compound	symmetry	system	method	remark	result	measured
tetragonal B2 Fe1 Nb2(2 0 1) surface	No. 127	-	r²SCAN	-	E_surf 3.01 J/m²	-
orthorhombic Au1 Rh2 Y2	No. 65	compare: elements	RPBE	-	RPBE equilibrium volume 21.87 Å^3/atom; RPBE formation energy -0.760 eV per atom	-
cubic lead magnesium tungstate	-	-	AFQMC on cohesion (with the RPA's size correction)	-	auxiliary-field QMC cohesive energy E_coh 5.424 eV per atom; ratio of the correlation contribution to the total cohesive energy 50 %	-
orthorhombic Ba2 O5 Se1	No. 62	-	r²SCAN	-	net magnetic moment μ 0.00 μB per atom	-
rhombohedral Sb4 Te3	No. 166	-	r2SCAN+D4	-	E_f -0.08 eV per atom	-
orthorhombic Ga1 In1 S2 Se1	No. 36	-	r2SCAN+rVV10	-	G 21 GPa; Young's modulus 54 GPa	-
tetragonal As2 Ca1 Ni2(1 0 3) surface	No. 139	no spin	r²SCAN	-	E_surf 0.66 J/m²	-
monoclinic Fe7 Mn6(1 0 -1) surface	No. 12	-	r²SCAN	-	E_surf 2.20 J/m²	-
Zr2Ga	I4/mcm	-	r²SCAN	-	E_f -0.53 eV per atom	formation enthalpy = -160.2 kJ/mol (powder, high-temperature direct synthesis calorimetry)
tetragonal Si2 Tc2 Th1	No. 139	-	r²SCAN	-	r2SCAN logarithmically averaged phonon energy ħω_log 12.4 meV; clean-limit London penetration depth (r2SCAN) 59 nm; intrinsic coherence length ξ0 from r²SCAN 62 nm; spread of SC gap Δ(k) over the FS, r2SCAN 71 %; r2SCAN-calculated λ × mean-squared phonon energy 275 meV²	-
beta-BaCu2S2	-	-	the RPA on formation and cohesion (on r2SCAN's orbitals)	-	RPA atomization energy per atom 3.91 eV per atom; E_f (RPA) -1.159 eV per atom	-
monoclinic Br1 Cl3 Mo1	No. 12	-	HSE	-	computed energy gap 0.81 eV	-
YMgCu4	F-43m	-	r²SCAN	-	mean atomic volume 15.3 Å^3/atom	-
trigonal Mn1 S2 Zn1	No. 156	-	r²SCAN	-	G 25 GPa; Young's modulus 67 GPa	-
trigonal Mg2 O3 V1	No. 164	start: HSE06	spin-polarised G0W0 from HSE06 (with PBEsol+U's spin-orbit coupling added)	-	G0W0(HSE06) quasiparticle gap including SOC 3.85 eV; exchange splitting of the conduction band minimum from G0W0 on top of HSE06 including spin-orbit coupling 0.00 eV; separation between the CBM and the lowest empty d state in spin-orbit-corrected one-shot GW starting from HSE06 1.25 eV	-
cubic potassium hexafluorogallate	No. 225	-	HSE	-	computed energy gap 8.41 eV	-
A15 Mo3Sn	-	-	r²SCAN	-	E_f 0.06 eV per atom	-
Na3MoO4	Pmn21	-	r2SCAN+U+rVV10	-	mean atomic volume 14.0 Å^3/atom	-
Zr4Ti3	P63/m	-	r²SCAN	-	G 19 GPa; Young's modulus 53 GPa	-
orthorhombic La3 Si4 Th3	No. 38	-	r²SCAN	-	G 37 GPa; Young's modulus 96 GPa	-
β-C2S	No. 14	-	diffusion Monte Carlo on cohesion (with LDA's fixed nodes, against r2SCAN)	-	cohesive energy correction ΔE_coh from diffusion quantum Monte Carlo -0.07 eV per atom	-
orthorhombic Ga3 Sr2	No. 71	-	r²SCAN	-	net magnetic moment μ 0.00 μB per atom	-
monoclinic perfluoropentacene(0 0 1) surface	No. 12	-	r2SCAN+rVV10	-	E_vac − E_VBM 5.93 eV	C22F14 (P21/c): ionisation energy = 6.65 eV (film, 3.6 nm, (100) face, 295 K, UPS)
monoclinic Ba3 Ca2 N6 Si2	No. 15	-	r²SCAN	-	G 36 GPa; Young's modulus 93 GPa	-
tetragonal B2 Nb3	No. 127	-	r²SCAN	-	E_f -0.72 eV per atom	-
cubic B6 Co21 Ta2	No. 225	-	r²SCAN	-	mass density 9.69 g/cc; formation energy with respect to competing phases 10 meV/atom; energy of cohesion 5.46 eV per atom; N(EF) 0.72 per eV per atom	-
tetragonal Al1 Ge1 Li1 S4(1 1 0) surface	No. 82	-	r²SCAN	-	E_vac − E_VBM 6.86 eV	-
Fe9Co2	C2/m	u: 6.6, double counting: fixed, bands: pbesol, kelvin: 600	PBEsol+DMFT at 600 K with U = 6.6 eV and a fixed double counting, paramagnetic	-	DMFT bandgap Eg in the PM phase 0.0 eV; largest persistent on-site moment along one axis in the paramagnetic DMFT solution 2.04 μ_B; largest equal-time local moment along one axis in DMFT 2.48 μ_B	-
triclinic Ba1 Si1 Te3	No. 2	-	r2SCAN+rVV10	-	G 11 GPa; Young's modulus 27 GPa	-
monoclinic As4 Ni4 Ti3(1 0 0) surface	No. 6	no spin	r²SCAN	-	E_surf 1.30 J/m²	-
tetragonal Bi16 O25(1 1 0) surface	No. 121	-	r2SCAN+rVV10	perhaps lowered by a distortion	E_surf 0.57 J/m²	-
trigonal Al1 H1 Na1 P1(10-12) surface	No. 156	-	r²SCAN	may be polar	E_surf 0.79 J/m²	-